Calculated properties

Ta5Mn4Co [P4/mmm] by PET-OMat-S (machine-learned potential) => elastic stiffness constant C44 80.33 GPa, polycrystalline Poisson's ratio ν (Hill average) 0.317, speed of sound (longitudinal, polycrystalline) 5.038 km s⁻¹, polycrystalline transverse sound velocity 2.608 km s⁻¹, Debye temperature (elastic) 357.5 K
F2 H4 K3 Tl3 [No. 5] by PBEsol (remark: without LO-TO splitting) => maximum zone-center phonon frequency (no LO-TO splitting) 833 1/cm
RbIn3I4 [Cmmm] by DSH => calculated minimum direct band gap 2.629 eV
cubic perovskite SrFeO3 [Pm-3m], +2% biaxial strain in the (111) plane, other dimensions held by PBEsol+DMFT => largest long-lived d-shell local moment in the paramagnetic state 3.762 Bohr magnetons, largest instantaneous d-shell magnetic moment 3.922 Bohr magnetons
B4 Ta1 V1 [No. 51] by HSE06 => incompressibility 316 GPa
In2Al5P5As2 [R3m] by HSE06 => calculated E_gap 1.8 eV
Bi4Sb2Te9 [Cm] by r²SCAN+D3(BJ) => atomic volume 34 Å^3/atom
Al3 As5 Ga4 P2 [No. 44] by OFR2 => calculated minimum direct band gap 1.432 eV
Ag8SiGe3S12 [P1] by r²SCAN => lattice parameter a 6.676 Å, b-axis lattice constant 6.697 Å, cell parameter along the c axis 11.81 Å, mass per unit volume 4.701 g cm⁻³, mean nearest-neighbour distance 2.300 Å
Ba2 Fe1 Hf1 O6 [No. 225] by PBEsol => lowest zone-center optical phonon frequency (negative if imaginary) 131.3 1/cm
M'-YTaO4 [No. 13], under +1.2% shear between [100] and [010] by sX-LDA => calculated E_gap 5.4 eV [experiment: YTaO4 (P2/c): optical gap = 5.1 eV (at an unstated temperature, from absorption and luminescence, on a powder)]
Ag2 Pt1 Sc1 [No. 123] by HSE06 => D(E) averaged from about 0.2 eV below to about 0.2 eV above E_F 0.476 states/eV per atom, mean magnitude of the group velocity on the Fermi surface 6.081 10⁵ m/s, modulus of rigidity (Hill average) 23.42 GPa, Young's modulus E in the Hill approximation 65.79 GPa, elastic stiffness constant C11 151.7 GPa, elastic stiffness constant C12 129.0 GPa
Ag2 Al4 Ir1 Pt1 [No. 99], +3% strain applied along the [100] axis by MACE-MPA-0 (machine-learned potential) => E_strained − E_unstrained 3.002 meV per atom, uniaxial stress (tension positive) 1.806 GPa
Ge2 Pb5 Sn3 [No. 44] by PBEsol => enthalpy of formation 0.2 eV per atom
Sr4Rh2Au2CN [I4/mmm] by MACE-MPA-0 (machine-learned potential) => modulus of rigidity (Hill average) 24.63 GPa, Young's modulus E in the Hill approximation 64.04 GPa, elastic stiffness constant C11 66.33 GPa, elastic stiffness constant C12 31.83 GPa, elastic stiffness constant C13 28.86 GPa, elastic stiffness constant C33 223.6 GPa
Br5 Rb2 Ti1 [No. 123] by r²SCAN => D(E) averaged from about 0.2 eV below to about 0.2 eV above E_F 0.374 states/eV per atom, spin polarisation near the Fermi level 100 %, largest local magnetic moment (spin contribution) 0.893 Bohr magnetons
Al1 Hf2 O5 [No. 63] by MACE-MPA-0 (machine-learned potential) (remark: without LO-TO splitting) => maximum zone-center phonon frequency (no LO-TO splitting) 653 1/cm
Al1 O8 Tl1 W2 [No. 164] by r²SCAN => calculated minimum direct band gap 5.062 eV
La3 Ru2 Si3 [No. 12] by PBEsol => enthalpy of formation -0.6 eV per atom
As1 Sb2 Te1 [No. 12], ordered P2/m structure with 50% unlike-atom pairs by PET-MAD-S 1.6 (machine-learned potential) => atomic volume 28 Å^3/atom
C9H5N [No. 2], at 1.5 GPa by HSE06+D3(BJ) => atomic volume 10 Å^3/atom [experiment: C9H5N (P-1) at ambient pressure: volume = 11.57 Å³/atom (173 K, diffraction)]
rock-salt SnTe [No. 225], -2.4% strain applied along the [001] axis by PBEsol => E_strained − E_unstrained 8.235 meV per atom, uniaxial stress (tension positive) -3.706 GPa
Al1 Co2 Sc2 [No. 71] by OFR2 => enthalpy of formation -0.5 eV per atom
C3 Si2 Sn7 [No. 156] by r²SCAN => optical reflectivity at a wavelength of 589 nm 60.67 %, refractive index n (λ = 589 nm) 2.521, k (589 nm) 3.639, refractive index n (λ = 193 nm) 1.253, k (193 nm) 1.995